Calculated properties

Formula	Space group	System	Functional	Remark	Result	measured
Al3GaP2As2	Pm, monoclinic	uniaxially strained by +1.6% along [001]	PET-OMAD-S (machine-learned potential)	-	volume 22 A^3/atom	-
silver indium telluride (AgInTe2)	P4/mmm, tetragonal	-	r²SCAN	-	formation energy from the elements -0.2 eV atom⁻¹	AgInTe2 (I-42d): formation enthalpy = -123 kJ/mol
nickel silicide (NiSi)	P6_3/mmc, hexagonal	-	GFN1-xTB (tight binding)	-	volume 14 A^3/atom	NiSi (Pnma): volume = 12.09 Å³/atom (diffraction)
Ge4STe3	Pm, monoclinic	uniaxially strained by +2% along [001]	rev-vdW-DF2	-	strain energy Es 2.186 meV/atom; tension-positive uniaxial stress 1.337 GPa	-
gallium antimonide (GaSb)	-	same cell size and shape as InSb	LDA	-	longitudinal sound velocity vl (polycrystalline) 3.263 km/s; vt (polycrystal) 2.231 km/s; Debye temperature ΘD from the average sound velocity 224.0 K	unstrained GaSb (F-43m): longitudinal speed of sound = 4.26 km/s (298 K), transverse speed of sound = 2.52 km/s, Debye temperature = 269 K
Bi4PO4Cl	C2/m	-3% biaxial strain in the (001) plane, other dimensions held	GGA-PBE	-	nearest-neighbor distance averaged over all atoms 2.383 Å; shortest Bi–X distance (X in the first shell) 2.218 Å; largest Bi–ligand distance in the first coordination shell 2.405 Å	-
ZrSiO4	P4/mmm	-	GGA-PBEsol	doubtful	density of states within about 0.2 eV of the Fermi energy 0.039 states/eV per atom	-
GeBiTe2	P2/m, monoclinic	P2/m atomic arrangement with 67% mixed pairs	GGA-PBE	-	volume 32 A^3/atom	-